Simulation summary

Compound & Symmetry & System & Functional & Volume [Å³ per atom] & measured \\
\hline
Ag$_4$Se$_3$ & I4$_1$/amd, no. 141 & - & r²SCAN & 27.8 & - \\
O$_2$S$_3$Sb$_2$Sr$_2$ & C2/m, no. 12 & +1.2% (001) biaxial strain & r²SCAN+rVV10 & 21.9 & - \\
BaLi$_2$Mg$_2$Si$_2$ & R$\bar{3}$m, no. 166 & - & SOGGA & 21.7 & volume = 22.52 Å³/atom (293 K, diffraction) \\
BeO & Pm-3n & - & PBEsol+D3(BJ) & 8.4 & BeO (P63mc): volume = 6.90 Å³/atom (diffraction) \\
Mg$_2$STe$_4$Zn$_3$ & R3m, no. 160 & +1% (11$\bar{2}$0) biaxial strain & r²SCAN & 28.7 & - \\
Cd$_3$Te$_4$Zn & Pm, no. 6 & - & PET-OMAD-S+D3(BJ) (machine-learned potential) & 31.4 & - \\
Br$_3$Cl$_4$IN$_4$ & P$\bar{1}$, no. 2 & - & PET-OMat-S+D3(BJ) (machine-learned potential) & 28.9 & - \\
wurtzite AlP & P63mc & at 6 GPa & GFN1-xTB (tight binding) & 20.0 & - \\
RbLiCl2 & Cmcm & - & LDA & 24.3 & - \\
Ge$_2$NiPd & Pmc2$_1$, no. 26 & - & r²SCAN & 14.7 & - \\
CdGaInSe$_2$Te$_2$ & C2, no. 5 & under uniaxial strain of -1.2% in the [001] direction & GGA-PBEsol & 30.1 & - \\
Au$_4$Cr & C2/m, no. 12 & +1.5% (001) biaxial strain & HSE & 17.5 & - \\